beta-MoGe2, -1% (001) biaxial strain by revTPSS -> density of states within about 0.2 eV of the Fermi level 0.227 states/eV per atom, mean Fermi velocity 4.110 10⁵ m/s
zinc-blende ZnO, +3% (111) biaxial strain by LDA -> volume 11.9 Å³/atom; vs measured: unstrained ZnO (P63mc): volume = 11.90 Å³/atom (298 K, diffraction)